Simulation summary

| Crystal | Symmetry | System | Functional | Volume per atom [A^3/atom] | observed |
|---|---|---|---|---|---|
| Ba2SrSi6N2O12 | P3 | at 3 GPa | MACE-MPA-0 (machine-learned potential) | 13 | - |
| hexagonal Ga5Ba | P6/mmm, no. 191 | - | MACE-MPA-0 (machine-learned potential) | 23 | - |
| tetragonal lead(II) titanate | P4mm, no. 99 | - | optB88-vdW | 13 | volume = 12.66 Å³/atom (90 K, diffraction) |
| cubic caesium lead bromide | - | - | DFT-LDA | 39 | volume = 40.45 Å³/atom (diffraction) |
| tetragonal NaLaTi2O6 (sodium lanthanum titanate) | P4/mmm, no. 123 | - | MACE-MPA-0 (machine-learned potential) | 12 | - |
| AuSbS2 | C2/m | at 1 GPa | DFT (PBE) | 22 | - |
| monoclinic MoRe2Zr | P2/m, no. 10 | at 10 GPa | DFT (PBE) | 16 | - |
| monoclinic ScBN2 | C2/m, no. 12 | - | DFT-LDA | 9 | - |